{"formula": "monoclinic Sr₂GeF₈", "sg": "C2/m, No. 12", "case": "n-type carriers", "xc": "HSE06 + SOC", "highest power factor over relaxation time (300 K) [×10¹⁰ W/(m K² s)]": 3.4, "highest power factor over relaxation time (600 K) [×10¹⁰ W/(m K² s)]": 9.4, "highest power factor over relaxation time (900 K) [×10¹⁰ W/(m K² s)]": 17}
{"formula": "HfZrRh2Sb2", "sg": "R3m", "case": "at 300 K", "xc": "r2SCAN", "lattice thermal conductivity within one 100 nm grain (a) [W/(m K)]": 8.5, "lattice thermal conductivity within one 100 nm grain (b) [W/(m K)]": 8.5, "lattice thermal conductivity within one 100 nm grain (c) [W/(m K)]": 7.6}
{"formula": "orthorhombic Pb₃ZrF₁₀", "sg": "Cmcm, No. 63", "expt.": "volume = 14.49 Å³/atom (diffraction)", "xc": "r2SCAN", "volume [Å³/atom]": 14}
{"formula": "CsCl-type VRu", "case": "temperature: 300 K", "xc": "r2SCAN", "median free path (heat carriers) [nm]": 11, "median speed (heat carriers) [km/s]": 2.4, "median lifetime (heat carriers) [ps]": 4.8}
{"formula": "SmCuSn", "sg": "P63mc", "xc": "r2SCAN", "phonon energy below which half of the resistivity at 77 K lies [meV]": 13}
{"formula": "PtAs2", "sg": "Pa-3", "case": "at 600 K", "xc": "r2SCAN", "median free path (heat carriers) [nm]": 85, "median speed (heat carriers) [km/s]": 2.7, "median lifetime (heat carriers) [ps]": 27}
{"formula": "tetragonal CuZn₂AlTe₄", "sg": "I-42m, No. 121", "case": "temperature: 600 K", "xc": "r²SCAN+rVV10", "cubic forces at classical thermal displacements percent of harmonic": 29, "four phonon percent of heat carrying phonons scattering": 27, "tunnelling percent of conductivity": 3}
{"formula": "tetragonal SrTe₂", "sg": "I4/mcm, No. 140", "xc": "HSE06 + SOC", "undoped conductivity over relaxation time (a, 600 K) [×10¹⁸ per Ω m s]": 0.0040, "undoped conductivity over relaxation time (a, 900 K) [×10¹⁸ per Ω m s]": 0.12, "undoped conductivity over relaxation time (c, 600 K) [×10¹⁸ per Ω m s]": 0.00058, "undoped conductivity over relaxation time (c, 900 K) [×10¹⁸ per Ω m s]": 0.015}
{"formula": "MgCu2-type YFe₂", "xc": "r2SCAN", "strongest Raman line [cm-1]": 181}
{"formula": "monoclinic In₃AsTeSe₂", "sg": "Cm, No. 8", "xc": "HSE06 + SOC", "undoped Seebeck coefficient with scattering by density of states (600 K) [μV/K]": -911, "undoped Seebeck coefficient with scattering by density of states (900 K) [μV/K]": -599}
{"formula": "orthorhombic BaSeS₃", "sg": "Pnma, No. 62", "xc": "r²SCAN and r²SCAN+rVV10", "highest polar longitudinal frequency [cm-1]": 388}
{"formula": "trigonal Mg₃Nb₆O₁₁", "sg": "P-3m1, No. 164", "xc": "r2SCAN", "specific heat at 300 K [J/(g K)]": 0.476}